DFT results

Crystal  Symmetry  System  Theory  Remark  Calculated bandgap energy [eV]  measured
ordered Cd0.2Hg0.4Zn0.4Se  R3m  under biaxial strain of +1.2% in the (0001) plane  hybrid DFT (HSE06)  -  0.8  -
Au6Bi3Te2Se  Cm  -  DFT-LDA  -  0.0  -
gamma-GaSe  R3m  -  HSE06+D3(BJ)  -  1.9  band gap 2.01 eV (295 K, photoluminescence peak)
ordered Hf0.75Ti0.25O2  Immm  -  DD-r2SCANH  -  4.9  -
Zr2PdN  R-3m  on the lattice of Ti2PdN  hybrid DFT (HSE06)  -  0.0  -
KHBrI  P1  -  PBE0  -  5.5  -
BaN3Cl  P21/m  -  B3LYP+SOC  -  5.8  -
ordered Mg0.25Cd0.75S  C2/m  -  hybrid DFT (HSE06)  -  1.5  -
SrSbPO6  P312  same cell size and shape as SrSbAsO6  HISS  -  5.7  -
WCu4Al  Cmmm  -  hybrid DFT (HSE06)  -  0.0  -
NaLi2Se3S6  Imm2  -  MS1  -  0.0  -
IrO3  P6322  -  DFT (r2SCAN)  -  0.0  -
Ga5P4As  I-4  -  DD-RSH-CAM  -  2.2  GaP0.8As0.2 (alloy, F-43m): band gap 2.06 eV (polycrystal, indirect, photovoltaic and luminescence)
CaLaMg4  Immm  -  hybrid DFT (HSE06)  -  0.0  -
Au2CdSiSe3Te  Cm  -  CAM-B3LYP  -  3.1  -
Sr2MnO2Cl2  I4/mmm  uniaxial strain ε = -0.8% along [001]  r2SCAN+rVV10  doubtful: the gap is so narrow that the bands may be crossed or inverted  0.1  -